Relaxed structures from a DFT study of Co on B's site in BN (F-43m)

They can include metastable forms and reference structures, such as a clean host or a free molecule. Learned potentials proposed many of the starting structures, and made any amorphous part.

A periodic cell (B63CoN64, charge +2), relaxed in DD-RSH-CAM:
128
Lattice="-7.2194 0 7.2194 0 7.2194 7.2194 -7.2194 7.2194 0" pbc="T T T"
B -1.851 1.848 0.013
B -3.612 3.61 0.008
B -5.373 5.371 0.013
Co -7.222 7.219 0.015
B -1.852 0.016 1.847
B -3.621 1.813 1.812
B -0.016 1.849 1.848
B -5.41 3.602 1.812
B -1.815 3.618 1.812
B -7.208 5.369 1.848
B -3.604 5.407 1.812
B -5.372 7.203 1.847
N -2.711 2.708 2.706
N -4.513 4.511 2.706
N -6.32 6.317 2.709
N -8.124 8.122 2.708
B -3.613 0.013 3.611
B -5.41 1.813 3.601
B -1.815 1.813 3.617
B -7.21 3.609 3.611
B -3.612 3.609 3.609
B -0.014 3.61 3.611
B -9.027 5.413 3.625
B -5.409 5.406 3.617
B -1.815 5.406 3.601
B -7.222 7.219 3.622
B -3.612 7.206 3.611
B -5.416 9.025 3.625
N -4.513 2.708 4.508
N -6.318 4.513 4.511
N -2.711 4.51 4.508
N -8.124 6.317 4.511
N -4.516 6.315 4.511
N -9.928 8.123 4.511
N -6.32 8.121 4.511
N -8.126 9.926 4.511
B -5.376 0.02 5.372
B -7.203 1.846 5.372
B -3.603 1.813 5.406
B -9.028 3.621 5.417
B -5.409 3.618 5.406
B -1.815 3.601 5.406
B -10.82 5.413 5.417
B -7.22 5.417 5.418
B -3.621 5.406 5.406
B -0.021 5.373 5.372
B -9.024 7.221 5.418
B -5.42 7.217 5.418
B -1.848 7.199 5.372
B -7.224 9.021 5.418
B -3.624 9.025 5.417
B -5.416 10.817 5.417
N -6.318 2.712 6.314
N -8.124 4.513 6.316
N -4.516 4.513 6.313
N -9.928 6.317 6.316
N -6.319 6.317 6.315
N -2.715 6.315 6.314
N -11.728 8.123 6.314
N -8.124 8.122 6.315
N -4.515 8.121 6.316
N -9.928 9.926 6.314
N -6.32 9.926 6.316
N -8.126 11.727 6.314
B -5.374 1.847 7.199
B -7.222 3.622 7.22
B -3.612 3.61 7.203
B -9.024 5.417 7.222
B -5.42 5.417 7.218
B -1.85 5.372 7.199
B -10.818 7.219 7.22
B -7.222 7.219 7.22
B -3.625 7.219 7.22
B -9.023 9.021 7.218
B -5.42 9.021 7.222
B -7.222 10.816 7.22
N -8.124 2.711 8.12
N -9.928 4.512 8.121
N -6.32 4.513 8.12
N -11.73 6.317 8.12
N -8.124 6.317 8.12
N -4.515 6.317 8.12
N -9.928 8.122 8.12
N -6.319 8.122 8.12
N -2.714 8.122 8.12
N -11.717 9.943 8.129
N -8.125 9.926 8.12
N -4.516 9.926 8.121
N -9.946 11.715 8.129
N -6.32 11.728 8.12
N -13.41 8.248 8.242
N -8.253 13.409 8.242
B -5.417 3.624 9.027
B -7.224 5.417 9.022
B -3.627 5.415 9.027
B -9.024 7.217 9.021
B -5.42 7.221 9.022
B -10.817 9.024 9.027
B -7.22 9.021 9.022
B -9.026 10.815 9.027
N -8.125 4.513 9.924
N -9.928 6.316 9.924
N -6.32 6.317 9.925
N -11.717 8.127 9.942
N -8.125 8.121 9.924
N -4.516 8.123 9.924
N -13.534 9.943 9.942
N -9.928 9.926 9.927
N -6.319 9.926 9.924
N -11.735 11.732 9.927
N -8.128 11.714 9.942
N -9.946 13.531 9.942
B -5.417 5.414 10.818
B -7.222 7.219 10.816
B -9.026 9.024 10.818
B -10.831 10.829 10.831
N -8.126 6.315 11.725
N -9.942 8.126 11.718
N -6.318 8.123 11.725
N -11.733 9.927 11.732
N -8.128 9.939 11.718
N -13.535 11.719 11.718
N -9.929 11.731 11.732
N -11.722 13.531 11.718
N -8.241 8.236 13.414
N -13.422 13.421 13.414
N -9.942 9.94 13.535
N -11.721 11.718 13.535

A periodic cell (B63CoN64, net moment 2 μB), relaxed in DD-RSH-CAM:
128
Lattice="-7.2194 0 7.2194 0 7.2194 7.2194 -7.2194 7.2194 0" pbc="T T T"
B -3.61 1.806 1.805
B -5.413 3.607 1.805
B -1.806 3.61 1.805
B -7.223 5.384 1.846
B -3.609 5.413 1.805
B -9.051 7.215 1.845
B -5.386 7.226 1.846
B -7.212 9.055 1.847
N -2.708 2.707 2.708
N -4.512 4.511 2.708
N -6.314 6.314 2.72
N -8.124 8.124 2.72
B -3.61 3.609 3.612
B -9.026 5.411 3.618
B -5.411 5.41 3.62
B -10.83 7.217 3.611
B -7.219 7.219 3.62
B -9.027 9.027 3.619
B -5.412 9.027 3.619
B -7.217 10.829 3.611
N -4.513 2.705 4.513
N -6.316 4.509 4.515
N -2.707 4.512 4.513
N -8.123 6.316 4.515
N -4.51 6.315 4.514
N -9.929 8.122 4.515
N -6.316 8.122 4.515
N -8.123 9.928 4.515
B -5.416 3.607 5.417
B -7.219 5.412 5.418
B -3.608 5.415 5.417
B -9.026 7.219 5.418
B -5.412 7.218 5.418
B -10.832 9.022 5.417
B -7.22 9.025 5.418
B -9.023 10.83 5.417
N -6.323 2.705 6.318
N -8.123 4.512 6.316
N -4.511 4.511 6.317
N -9.927 6.315 6.316
N -6.316 6.316 6.317
N -2.703 6.322 6.318
N -11.736 8.114 6.319
N -8.122 8.121 6.317
N -4.511 8.122 6.316
N -9.927 9.926 6.316
N -6.316 9.926 6.316
N -8.116 11.732 6.317
B -7.221 3.609 7.222
B -3.61 3.609 7.217
B -9.025 5.413 7.222
B -5.414 5.414 7.22
B -10.831 7.216 7.222
B -7.219 7.219 7.221
B -3.608 7.221 7.222
B -12.617 9.042 7.228
B -9.025 9.023 7.221
B -5.413 9.025 7.221
B -7.217 10.828 7.222
B -9.041 12.614 7.224
N -8.121 2.708 8.12
N -9.928 4.511 8.121
N -6.316 4.512 8.121
N -11.733 6.317 8.12
N -8.122 6.316 8.12
N -4.512 6.316 8.121
N -9.927 8.121 8.121
N -6.317 8.121 8.12
N -2.707 8.121 8.119
N -11.72 9.939 8.126
N -8.122 9.925 8.121
N -4.511 9.927 8.121
N -9.937 11.719 8.125
N -6.316 11.729 8.12
N -13.436 8.227 8.273
N -8.221 13.431 8.267
B -5.415 3.615 9.03
B -7.221 5.414 9.025
B -3.615 5.415 9.029
B -9.025 7.217 9.025
B -5.414 7.22 9.025
B -10.823 9.023 9.029
B -7.218 9.024 9.025
B -9.023 10.822 9.029
N -8.124 4.511 9.925
N -9.928 6.315 9.925
N -6.316 6.315 9.921
N -11.713 8.12 9.946
N -8.123 8.122 9.921
N -4.511 8.122 9.925
N -13.538 9.946 9.947
N -9.928 9.928 9.921
N -6.315 9.926 9.925
N -11.729 11.73 9.921
N -8.12 11.713 9.945
N -9.943 13.537 9.945
B -9.023 5.415 10.828
B -5.41 5.409 10.819
B -10.828 7.221 10.831
B -7.219 7.218 10.825
B -9.029 9.029 10.819
B -5.416 9.022 10.829
B -10.829 10.829 10.828
B -7.221 10.827 10.83
N -8.119 6.319 11.723
N -9.949 8.124 11.704
N -6.32 8.118 11.724
N -11.732 9.926 11.727
N -8.124 9.95 11.704
N -13.534 11.706 11.703
N -9.926 11.732 11.727
N -11.708 13.532 11.704
B -9.05 7.248 12.599
B -10.835 9.029 12.629
B -7.249 9.052 12.599
B -12.629 10.821 12.629
B -9.029 10.836 12.629
B -14.41 12.604 12.598
B -10.823 12.628 12.63
B -12.609 14.408 12.6
N -8.259 8.26 13.397
N -13.403 13.393 13.398
N -9.95 9.95 13.533
N -11.708 11.707 13.533
Co -7.217 7.221 14.426
B -9.053 9.054 14.409
B -10.829 10.828 14.432
B -12.606 12.602 14.408

A periodic cell (B63CoN64, charge +1, atomic moments summing to 0.9 μB), relaxed in r2SCAN with forces of up to 0.17 eV/Å left:
128
Lattice="-7.2194 0 7.2194 0 7.2194 7.2194 -7.2194 7.2194 0" pbc="T T T"
B -1.838 1.841 0.004
B -3.613 3.612 0.003
B -5.388 5.383 0.004
Co -7.223 7.221 0.09
B -3.617 1.81 1.807
B -5.413 3.604 1.808
B -1.813 3.619 1.807
B -3.608 5.413 1.807
N -2.71 2.709 2.702
N -4.516 4.514 2.703
N -6.325 6.322 2.694
N -8.12 8.12 2.693
B -3.618 0.006 3.614
B -5.413 1.811 3.603
B -1.811 1.809 3.608
B -7.219 3.607 3.614
B -3.613 3.612 3.607
B -0.008 3.617 3.614
B -9.03 5.411 3.62
B -5.415 5.415 3.608
B -1.812 5.412 3.603
B -7.223 7.222 3.608
B -3.608 7.217 3.614
B -5.415 9.031 3.62
N -4.514 2.711 4.505
N -6.32 4.517 4.505
N -2.712 4.513 4.505
N -8.125 6.319 4.505
N -4.517 6.319 4.506
N -9.928 8.124 4.505
N -6.32 8.123 4.506
N -8.126 9.925 4.505
B -5.396 0.015 5.393
B -7.21 1.835 5.39
B -3.606 1.811 5.407
B -9.027 3.618 5.416
B -5.412 3.621 5.406
B -1.814 3.602 5.405
B -10.826 5.415 5.417
B -7.221 5.42 5.412
B -3.62 5.412 5.407
B -0.017 5.388 5.39
B -9.025 7.222 5.412
B -5.42 7.22 5.413
B -1.829 7.209 5.394
B -7.224 9.023 5.412
B -3.619 9.027 5.417
B -5.418 10.825 5.416
N -6.314 2.721 6.311
N -8.123 4.517 6.313
N -4.516 4.516 6.31
N -9.929 6.32 6.314
N -6.32 6.319 6.313
N -2.718 6.314 6.312
N -11.727 8.129 6.312
N -8.125 8.123 6.312
N -4.516 8.122 6.314
N -9.929 9.926 6.31
N -6.321 9.926 6.313
N -8.131 11.721 6.311
B -5.369 1.86 7.213
B -7.218 3.622 7.216
B -3.613 3.612 7.212
B -9.024 5.42 7.218
B -5.419 5.418 7.216
B -1.857 5.364 7.213
B -10.824 7.225 7.216
B -7.223 7.222 7.217
B -3.621 7.217 7.217
B -9.026 9.024 7.216
B -5.421 9.022 7.218
B -7.226 10.82 7.216
N -8.122 2.716 8.119
N -9.929 4.517 8.117
N -6.318 4.516 8.12
N -11.732 6.322 8.117
N -8.124 6.321 8.119
N -4.516 6.317 8.12
N -9.929 8.125 8.12
N -6.321 8.122 8.119
N -2.713 8.121 8.117
N -8.127 9.926 8.12
N -4.516 9.926 8.117
N -11.709 9.954 8.121
N -9.955 11.707 8.121
N -6.322 11.726 8.119
N -13.398 8.276 8.213
N -8.267 13.386 8.213
B -5.412 3.624 9.028
B -7.223 5.42 9.023
B -3.625 5.41 9.027
B -9.025 7.221 9.023
B -5.42 7.221 9.023
B -10.82 9.032 9.027
B -7.222 9.024 9.023
B -9.033 10.818 9.028
B -7.216 1.855 9.055
B -12.596 7.228 9.051
B -1.849 7.214 9.051
B -7.229 12.587 9.055
N -8.125 4.515 9.923
N -9.93 6.319 9.923
N -6.32 6.319 9.926
N -11.716 8.128 9.942
N -8.125 8.124 9.926
N -4.515 8.124 9.922
N -9.928 9.926 9.93
N -6.32 9.928 9.923
N -13.536 9.951 9.944
N -11.737 11.736 9.93
N -8.128 11.712 9.944
N -9.949 13.533 9.942
B -5.419 5.417 10.827
B -7.222 7.221 10.825
B -9.026 9.026 10.826
B -10.832 10.831 10.832
N -8.127 6.316 11.726
N -9.935 8.124 11.726
N -6.318 8.127 11.726
N -11.733 9.93 11.733
N -8.125 9.936 11.724
N -13.54 11.726 11.725
N -9.931 11.732 11.734
N -11.73 13.538 11.726
N -8.2 8.208 13.449
N -13.464 13.454 13.449
N -9.939 9.939 13.535
N -11.726 11.724 13.536
